{"formula": "GaSb", "sg": "P4_2/mnm", "xc": "GGA-PBEsol", "cell volume per atom [Å³ per atom]": 30.2}
{"formula": "3R-MoS2", "case": "+2% [1-100] uniaxial strain", "xc": "PET-MAD-S 1.6+D3(BJ) (machine-learned potential)", "cell volume per atom [Å³ per atom]": 18.0, "measured": "unstrained MoS2 (R3m): volume 17.68 Å³/atom (diffraction)"}